Simulation summary

revPBE gives strontium azide (Fddd) a low-frequency dielectric constant of 8. Experiment gives Sr(N3)2 (Fddd) a static permittivity of 8.3.

HSE06+D3 predicts that cerium phosphate (P21/c) has a net magnetization of 0.2 μB/atom.

HSE06+D3 gives trippkeite copper(II) metaarsenite a unit-cell parameter a of 8.537 Å and a lattice constant c of 5.527 Å. Experiment gives it a = 8.592, c = 5.573 Å (trippkeite).

AFQMC predicts that rhombohedral boron carbide (R-3m) (at the r²SCAN equilibrium geometry) has a cohesive energy per atom of 6.34 eV atom⁻¹. As measured, it has a cohesive energy of 3020 kJ/mol.

r2SCAN, at 300 K with vibrations gives carobbiite (potassium fluoride) a cell volume per atom of 19 Å³ per atom. When KF (Fm-3m) is measured, the volume is 19.11 Å³/atom (diffraction).

BLYP predicts that V2GeC (P63/mmc) has a net magnetization of 0.0 μB/atom.

B3LYP gives melilite-type dicalcium magnesium disilicate a theoretical Eg (direct) of 7.05 eV.

rVV10 gives Ca5(BO3)3F (Cm) a cell volume per atom of 13 Å³ per atom. Experiment gives it a volume of 12.59 Å³/atom (diffraction).